According to PBEsol, monoclinic Mo₂NbMg (space group No. 10) has a density of states within about 0.2 eV of the Fermi energy of 0.736 states/eV per atom and an average Fermi velocity of 4.019 10⁵ m/s.

At the PBE level, tetragonal TaSi₂ (space group No. 139) shows a density of states within about 0.2 eV of the Fermi energy of 0.284 states/eV per atom and an average Fermi velocity of 7.443 10⁵ m/s.

According to PET-OMat-S (machine-learned potential), cubic MnZn₆O₈ (space group No. 225) has a lowest q = 0 optical phonon frequency ν_opt (minus sign if imaginary) of 72.54 cm^-1.

According to PET-OMat-S (machine-learned potential), NaFeO2 (space group C2/m) (+1.5% biaxial strain in the (001) plane) has an atomic volume of 11.2 Å^3/atom. Experiment gives unstrained NaFeO2 (Pna21) a volume of 13.60 Å³/atom (diffraction).

According to PBEsol, orthorhombic Al₃P₂As (space group No. 44) has an atomic volume of 21.2 Å^3/atom.

According to MACE-MPA-0 (machine-learned potential), cubic FeMn (space group No. 221) (+1.5% axial strain in the [111] direction) has a total energy per atom referenced to zero strain of 2.310 meV atom⁻¹ and a uniaxial normal stress (compression negative) of 4.353 GPa.

At the HSE06@PBE level, ZrCl4 (space group P2/c) (+2.4% uniaxial strain along [100]) shows a calculated Eg^dir of 5.185 eV.

According to PBEsol, monoclinic VBiMgO₅ (space group No. 14) (under biaxial strain of +2.4% in the (001) plane, other dimensions fixed) has a total energy per atom referenced to zero strain of 7.578 meV atom⁻¹ and an average in-plane normal stress (+ tensile, − compressive) of 3.747 GPa.

At the LDA level, trigonal AlSc₃Y₂N₆ (space group No. 156) (biaxially strained by +1.5% in the (0001) plane) shows an out-of-plane strain ε⊥ for the (0001) orientation of -0.752 %.

According to PBEsol, tetragonal TiPbO₃ (space group No. 99) (remark: doubtful) has an electron effective mass m* of 0.84 m₀.

According to PBE, orthorhombic SnGaLu (space group No. 74) (at p = 4.5 GPa) has a unit cell dimension a of 5.322 angstrom, a b-axis lattice constant of 6.206 angstrom, a c-axis lattice parameter of 7.850 angstrom, a density of 9.311 g/cm3, an average nearest-neighbor distance of 2.876 angstrom and a shortest Sn–X distance (X in the first shell) of 2.833 angstrom.

According to PET-OMat-S (machine-learned potential), Ir7Ni (space group C2/m) has a Voigt–Reuss–Hill shear modulus of 180.5 GPa, an aggregate Young's modulus Y (VRH) of 453.8 GPa, a ν (Hill average) of 0.257, a polycrystalline longitudinal elastic wave velocity vl of 5.176 km/s, a transverse wave speed cT in a polycrystalline solid of 2.960 km/s and a Debye temperature from elastic constants of 404.9 K.

At the PET-OMat-S (machine-learned potential) level, SnZnO2 (space group Cm) (at 12 GPa) shows an atomic volume of 13.5 Å^3/atom.

At the PBE level, tetragonal NiCo₂Si₆ (space group No. 139) (+1% axial strain in the [110] direction) shows an atomic volume of 13.0 Å^3/atom.

According to rev-vdW-DF2, hexagonal BePbS₂ (space group No. 187) has a formation energy per atom of -0.60 eV atom⁻¹.

According to PBE, monoclinic TaLaO₄ (space group No. 13) (fixed YTaO₄ cell) has a calculated energy gap of 4.11 eV.

At the HSEsol level, hexagonal ReTiTe₄ (space group No. 187) (at p = 3 GPa) shows a calculated energy gap of 0.00 eV.

At the PBEsol level, siderite (FeCO₃) (remark: not the ground state) shows a maximum local spin moment of 3.450 μB. Experiment gives FeCO3 (R-3c) an ordered moment of 5 μB (calcite type, for Fe, neutron diffraction).

According to r2SCAN, WRu3N4 (space group P-3m1) has a calculated energy gap of 0.00 eV.

According to PBE, Ag7In3 (space group P3m1) (-1.6% uniaxial strain along [0001]) (remark: doubtful: the k-mesh, or the interpolation on it, may be too coarse) has a unit cell dimension a of 3.071 angstrom, a c-axis lattice parameter of 24.74 angstrom, a density of 9.038 g/cm3, an average nearest-neighbor distance of 2.949 angstrom, a shortest In–X distance (X in the first shell) of 3.016 angstrom and a distance from In to its farthest first-shell neighbor of 3.701 angstrom.

According to rev-vdW-DF2, trigonal ZrSnSe₄ (space group No. 164) has a calculated Eg^dir of 0.771 eV.

At the WC level, tetragonal BiAuCs₂Br₆ (space group No. 123) shows a formation energy per atom of -1.24 eV atom⁻¹.

According to PBEsol, tetragonal FeRuTa₂ (space group No. 123) (fixed V₂RuFe cell) has a total magnetic moment per atom of 0.28 Bohr magnetons per atom.

According to LDA, tetragonal TiZrHf₂O₈ (space group No. 111) (+1.5% axial strain in the [100] direction) has a calculated Eg^dir of 3.339 eV.